Computed values

| formula | symmetry | case | measured | functional | remark | result |
|---|---|---|---|---|---|---|
| BaSnGe | Pnma | - | - | DFT-r2SCAN | - | mean atomic volume 33.8 Å3/atom |
| Be2NbC2 | P-3m1, trigonal | - | - | DFT-r2SCAN | - | theoretical VBM–CBM gap 0.00 eV |
| AlErCs2O4 | I-4, tetragonal | - | - | PBE0 | - | optical dielectric constant 2.95; lowest optical phonon frequency at Γ 35 cm⁻¹; maximum zone-center phonon frequency with LO-TO splitting 801 cm⁻¹ |
| ScHf2ZrN4 | P4/mmm | (110) surface | - | DFT-r2SCAN | - | work function Φ 2.04 eV |
| Al2SeO6 | P-31m | - | - | DFT-HSE06 | - | theoretical VBM–CBM gap 2.42 eV |
| CrLa3S6 | Pnnm, orthorhombic | - | - | DFT-r2SCAN | the magnetic order is undecided | maximum magnetic moment on an individual atom 2.85 μB; Js 0.15 T; energy advantage of parallel spin alignment over the best alternative arrangement 0.0 meV per magnetic atom |
| NiBiO3 | P-1, triclinic | temperature: 300 | - | r2SCAN+U | - | four-phonon contribution to the total scattering rate of heat-carrying phonons at 300 K (BTE, r2SCAN+U) 5.8 %; phonon mean free path at 50% cumulative lattice thermal conductivity at 300 K (BTE, r2SCAN+U) 43.5 nm |
| HfGeI6 | R3, rhombohedral | - | - | DFT-r2SCAN | - | shear modulus of elasticity 6 GPa; elastic modulus 14 GPa |
| Pt16Pd4As5Se11 | P1, triclinic | - | - | DFT-r2SCAN | - | ρ 11.86 g/cm³; ΔE vs. competing phases 33 meV/atom; crystal binding energy relative to isolated atoms 4.52 eV atom⁻¹; density of states at the Fermi energy 0.35 per eV per atom |
| Ir6Mo2ScLi3 | P-3m1, trigonal | - | - | r2SCAN+rVV10 | - | net spin moment 0.00 μ_B/atom |
| InK3P2 | Ibam, orthorhombic | - | - | DFT-r2SCAN | - | clamped-ion permittivity ε∞ computed with the r2SCAN functional 5.72 |
| half-Heusler RuZrTe | - | - | - | r2SCAN+rVV10 | - | net spin moment 0.00 μ_B/atom |
| WSn4O11 | P-1, triclinic | temperature: 300 | - | Boltzmann equation in r2SCAN | - | orientation-averaged phonon thermal conductivity at 300 K from r²SCAN Boltzmann transport calculations 13.91 W/mK; lowest directional κL at 300 K (r2SCAN) 9.20 W/mK; max-to-min anisotropy ratio of the phonon thermal conductivity at 300 K from r²SCAN BTE calculations 1.89; average phonon linewidth-to-frequency ratio at 300 K from the Boltzmann transport equation with r2SCAN 0.88 %; wave-like tunneling fraction of the lattice thermal conductivity at 300 K from the Boltzmann transport equation with r2SCAN 3.18 % |
| (0 1 0) TcNbB3 surface | Cmcm, orthorhombic | - | - | DFT-r2SCAN | - | specific surface energy 2.35 J m⁻² |
| La4IrO7 | C2/m | - | - | DFT-r2SCAN | - | reflectance difference between polarizations at 633 nm 14 points; mean interband contribution to Im ε between 800 and 2500 nm 0.0; average 700–1350 nm optical absorption per particle volume for a small spherical nanoparticle in water 10.0 μm² per μm³; average 400–700 nm optical absorption per particle volume for a small spherical nanoparticle in water 2.8 μm² per μm³ |
| Al3IrHf2 | P6_3/mmc, hexagonal | - | - | DFT-PBEsol | - | ρ 10.64 g/cm³; ΔE vs. competing phases -15 meV/atom; density of states at the Fermi energy 1.14 per eV per atom |
| ZnCN2 | I-4m2 | start: r²SCAN | ZnCN2 (I-42d): band gap 4.32 eV (indirect gap) | GW (G0W0 from r2SCAN) | - | theoretical VBM–CBM gap 5.10 eV |
| Ta4CN4 | I4/m, tetragonal | - | - | DFT-r2SCAN | - | mean atomic volume 11.5 Å3/atom |
| (0 0 1) Ga16Co3Y4 surface | P4/mmm, tetragonal | without spin polarization | - | DFT-r2SCAN | - | specific surface energy 1.12 J m⁻² |
| Tm2O3 | R-3c | temperature: 300 | Tm2O3 (Ia-3): thermal conductivity 9.64 W/(m K) (300 K) | Boltzmann equation in r2SCAN | - | r²SCAN-calculated mean κph at 300 K 15.0 W/mK; lowest directional κL at 300 K (r2SCAN, phonon BTE) 14.37 W/mK; max-to-min anisotropy ratio of the phonon thermal conductivity at 300 K from r²SCAN BTE calculations 1.07; average phonon linewidth-to-frequency ratio at 300 K from the Boltzmann transport equation with r2SCAN 1.72 %; wave-like tunneling fraction of the lattice thermal conductivity at 300 K from the Boltzmann transport equation with r2SCAN 1.85 % |
| ilmenite-type TiZnO3 | R-3, rhombohedral | carriers: electrons | - | HSE06 with spin-orbit coupling where it matters, over all directions | - | average electron effective mass 3.05 m_e |
| AlCd2CuTe4 | I-4, tetragonal | bands: hse06, direction: fastest, kelvin: 300, field: 100, length: 50 | - | ensemble Monte Carlo (on r2SCAN's valleys corrected by HSE06) | - | average electron velocity over the first 50 nm at 100 kV/cm 3.71 10⁷ cm/s; Monte Carlo electron mobility along the field 1400 cm² V⁻¹ s⁻¹ |
| Be12Sn2O15 | P3m1 | temperature: 300 | - | Boltzmann equation in r2SCAN | - | r²SCAN-calculated mean κph at 300 K 16.54 W/mK; mean fractional phonon linewidth ⟨Γ/ω⟩ at T = 300 K from r²SCAN 0.6 %; wave-like tunneling fraction of the lattice thermal conductivity at 300 K from the Boltzmann transport equation with r2SCAN 4.19 % |
| (1 1 0) CuMnAs surface | Pnma, orthorhombic | - | - | DFT-r2SCAN | - | specific surface energy 0.87 J m⁻² |
| Al6Sb4Te3 | Imm2, orthorhombic | - | - | Boltzmann equation in r2SCAN+rVV10 | - | wave-like tunneling fraction of the lattice thermal conductivity at 300 K from the Boltzmann transport equation with r2SCAN 1.07 %; ratio of the largest to the smallest principal lattice thermal conductivity at 300 K in r2SCAN with van der Waals interactions 2.6; smallest principal value of the lattice thermal conductivity tensor at 300 K from r²SCAN with van der Waals interactions 5.06 W/mK; mean relative phonon linewidth at 300 K (dispersion-corrected r2SCAN) 0.4 %; orientation-averaged phonon thermal conductivity at 300 K from r²SCAN Boltzmann transport calculations 8.69 W/mK |
| NbInS2 | P-6m2, hexagonal | - | - | DFT-r2SCAN | - | mean atomic volume 20.8 Å3/atom |
| MgCa2Te3 | R-3m, rhombohedral | - | - | r2SCAN+rVV10 | - | ΔEf -1.60 eV atom⁻¹ |
| (3 0 1) Ni12B3P surface | Pm, monoclinic | without spin polarization | - | DFT-PBEsol | - | specific surface energy 2.57 J m⁻² |
| NaCa2 | P-3m1 | - | - | DFT-r2SCAN | - | K0 14 GPa |
| Cs2AgIn3Te6 | C2/c | temperature: 300 | - | DFT-r2SCAN | - | lattice contribution to the thermal conductivity at 300 K, maximized over direction (Boltzmann equation, r2SCAN functional) 0.27 W/mK; lattice contribution to the thermal conductivity at 300 K (directional average, single isotope per element, r2SCAN + BTE) 0.24 W/mK; four-phonon scattering rate of heat-carrying phonons normalized to their total rate at 300 K (Boltzmann equation, r2SCAN functional) 29.9 %; phonon mean free path at 50% cumulative lattice thermal conductivity at 300 K (BTE, r2SCAN) 11.9 nm; lattice contribution to the thermal conductivity along a at 300 K (Boltzmann transport, r2SCAN functional) 0.27 W/mK; r2SCAN lattice thermal conductivity κL in the b direction at 300 K from the phonon Boltzmann equation 0.26 W/mK |
| MgLi3Ge5 | Amm2, orthorhombic | - | - | r2SCAN, from the optical spectrum | - | intraband plasma frequency 6.22 eV |
| CoCrB2O6 | P2/c, monoclinic | - | - | r2SCAN+U | - | mean atomic volume 8.3 Å3/atom |